Simulation summary

## Ta8MnMo (space group P-1), 2.5 GPa
DFT-PBEsol results
mean atomic volume: 16.5 Å³/atom

## SrZn2Bi2 (space group P-3m1)
PET-MAD-S 1.6 (machine-learned potential) results
mean atomic volume: 29.4 Å³/atom

## ScNi4Zn (space group F-43m)
WC results
mean atomic volume: 12.4 Å³/atom

## H3BOF4 (space group P-1), at 1.5 GPa
r2SCAN+D4 results
mean atomic volume: 8.3 Å³/atom
measured: H3BOF4 (P-1) at ambient pressure: volume 9.84 Å³/atom (diffraction)

## GaAl4N2Sb3 (space group I-4m2)
DFT-PBEsol results
mean atomic volume: 19.3 Å³/atom

## Pb2SnCdSe4 (space group Pm)
MACE-MPA-0 (machine-learned potential) results
mean atomic volume: 33.2 Å³/atom

## 1:2 ordered perovskite Ba3CaTa2O9
DFT-r2SCAN results
mean atomic volume: 14.7 Å³/atom

## Mg2ZrS2O2 (space group Cm)
optPBE-vdW results
mean atomic volume: 18.0 Å³/atom

## Mn3InC (space group Pm-3m)
DFT-PBEsol results
mean atomic volume: 11.5 Å³/atom

## GeSe (space group P-1)
rVV10 results
mean atomic volume: 28.5 Å³/atom
measured: GeSe (Pnma): volume 22.57 Å³/atom (diffraction)

## Cd2Zn3S2Te3 (space group R3m), +1.6% biaxial strain in the (0001) plane
DFT-PBEsol results
mean atomic volume: 27.1 Å³/atom

## α-GeTe (space group R3m), biaxial ε_∥ = +0.5%, (0001) plane
DFT-r2SCAN results
mean atomic volume: 28.1 Å³/atom
measured: unstrained GeTe (Fm-3m): volume 26.81 Å³/atom (diffraction)